First-principles data

Ti3Pd5 (P4/mmm), Mg substituting for Pd (next to 5 Pd and 5 Ti), 1 in 20 by PBEsol → DOS within ~0.4 eV of EF 0.774 states/eV per atom
(100) SnZr2 surface (Pnma), 5.9 Å slab by mTASK → DOS within ~0.2 eV of EF 0.894 states/eV per atom
Br4Cs2I2Tc (I4/mmm) by vdW-DF3-opt1 (remark: doubtful: a missing or small moment may come from starting with too little spin, or none) → DOS within ~0.4 eV of EF 0.882 states/eV per atom
C2SSe3Y8 (C2/m) by r2SCAN → average bond length from S to its 6 closest atoms 2.736 Å, average bond length from Se to its 6 closest atoms 2.807 Å
HfCoNiGa (F-43m), (110) surface, 6.3 Å film by PBEsol → E_surf 1.91 J m-2
MgPd2 (Pnma), (010) surface, 8.2 Å film by r2SCAN → work function φ 4.17 eV
Bi2Eu3F4S4 (I4/mmm), two-dimensional (2D) nanosheet, layer count 2 by r2SCAN+D3(BJ) → DOS within ~0.2 eV of EF 1.068 states/eV per atom, spin polarisation in the vicinity of the Fermi level 88.77 %, maximum atom-resolved spin moment 6.714 μB
MgHgS2 (I-42d), As substituting for S, 1 in 16 by PBEsol → ΔE_sub 2.35 eV
Ag2AuCa4 (R-3m), neutral Ca vacancy (VCa) (5-fold site), calculated in a cell of 28 atoms by r2SCAN → DOS within ~0.4 eV of EF 0.647 states/eV per atom
Mg3SnSTe3 (Cm) by OFR2 → average electron effective mass 0.29 mₑ
(001) Br2Cr surface (P4_2/mnm), 7.5 Å slab by HISS (remark: doubtful: it includes the strain energy of another functional's geometry) → E_surf 0.58 J m-2
MgSeTeZn (R3m), Br on the Se site (BrSe), substitution level 1/16 by PBEsol (remark: doubtful) → ΔE_sub 1.18 eV
Al4CoRh2 (P4/mmm), neutral Ar interstitial (Ar_i), calculated in a cell of 28 atoms by HSE06 → DOS within ~0.4 eV of EF 0.207 states/eV per atom
Ag4Al3 (Cm) by HISS → DOS within ~0.2 eV of EF 0.255 states/eV per atom
Ag2HgSiS4 (Pmn21), In substituting for Hg, 1 in 4 by PET-MAD-S 1.6 (machine-learned potential) → ΔE_sub -0.73 eV
CoCu4S7SiSn (P1) by PBEsol+DMFT (remark: not the ground state) → maximum dynamically screened moment of a d shell in the paramagnetic state 2.787 μB, largest instantaneous d-shell magnetic moment 2.842 μB
Cl5NiRb2 (I4mm) by WC → magnetic moment 0.12 μB/atom
Sc4PdGa3 (P4/mmm), (110) surface, 9.4 Å film by PBEsol → work function φ 3.81 eV
AsO6PbPt (P312) by r2SCAN → DOS within ~0.4 eV of EF 0.316 states/eV per atom
(100) AsBa4Br5 surface (Immm), 4.9 Å slab by vdW-DF3-opt1 → theoretical min. direct gap 1.627 eV
Au3RbSi (R3m) by PBEsol → cell volume per atom 22.7 Å³ per atom
(001) LaO4V surface (I4_1/a), 14.8 Å slab by r2SCAN+D3(BJ)-ATM → IP 7.07 eV
AgIn2SbTe2 (Cm), Zn on the In site (ZnIn), substitution level 1/12 by r2SCAN → unit cell dimension a 7.933 Å, b lattice parameter 13.77 Å, lattice parameter c 7.542 Å, avg. dopant–NN distance (4 neighbors) 2.690 Å, volumetric strain based on volume per atom -1.706 %
C6Nb2Ta3V (P3m1), Sc on the Ta site (Sc_Ta) (site 2 of 3), substitution level 1/12 by SG4 (remark: doubtful: the result may owe much to the strain of another method's geometry) → DOS within ~0.4 eV of EF 0.363 states/eV per atom
Cl2O4Sr (Ccce), two-dimensional (2D) nanosheet, layer count 2 by rev-vdW-DF2 → theoretical min. direct gap 2.475 eV
AlInSc4Si4 (P4/m) by AM05 (remark: doubtful: it includes the strain energy of another functional's geometry) → ΔHf -0.72 eV atom⁻¹
cubic perovskite FeO3Sr (Pm-3m), Co on the Fe site (CoFe), substitution level 1/8 by r2SCAN (remark: doubtful: the run may have ended in a false, metastable or unconverged electronic or spin state) → DOS within ~0.4 eV of EF 0.208 states/eV per atom, spin polarisation in the vicinity of the Fermi level -22.72 %, cell spin magnetic moment 27.94 μB, maximum atom-resolved spin moment 3.319 μB
(110) AlCu2Pd surface (F-43m), 8.3 Å slab by EAM (force field) → E_surf 1.36 J m-2
(100) Al4MgY surface (Immm), 8.9 Å slab by r2SCAN → E_surf 1.16 J m-2
N4Th3 (R-3m), P on the N site (PN) (3-fold site), 25% P substitution by HSE06 → theoretical width of the largest electronic gap close to EF 1.982 eV, theoretical HOMO-LUMO gap 1.982 eV; vs experimental value: undoped N4Th3 (R-3m): band gap = 1.7 eV
AuMgSc2 (P4/mmm), Mn on the Mg site (MnMg), substitution level 1/8 by r2SCAN → DOS within ~0.4 eV of EF 0.576 states/eV per atom
ordered Sn0.8Ge0.2Te (I4) by DD-RSH-CAM → theoretical width of the largest electronic gap close to EF 0.682 eV, theoretical HOMO-LUMO gap 0.682 eV